| Formula | Symmetry | Case | Theory | Remark | Result | experimental value |
|---|---|---|---|---|---|---|
| trigonal Cu2 Ga3 | P-3m1, No. 164 | +0.75% uniaxial strain along [0001] | DFT-PBEsol | without LO-TO splitting | highest-frequency Γ mode without LO–TO splitting 223 cm⁻¹ | - |
| monoclinic F2 O2 Pb2 Sr1 | C2/m, No. 12 | - | DFT-HSE06 | - | theoretical minimum direct band gap 3.439 eV | - |
| chalcopyrite AgGaSe2 | - | - | DFT (LDA) | - | V/N 23.6 Å³/atom | volume 24.26 Å³/atom (diffraction) |
| Heusler TaCo2Al | - | - | WC | - | DOS within ~0.2 eV of E_F 0.381 states/eV per atom; average band velocity magnitude at E_F 3.150 10⁵ m/s; spin polarisation of the electronic states near the Fermi level 30.62 %; largest on-site spin moment 0.992 μB | ordered moment 0.75 μB (for Co) |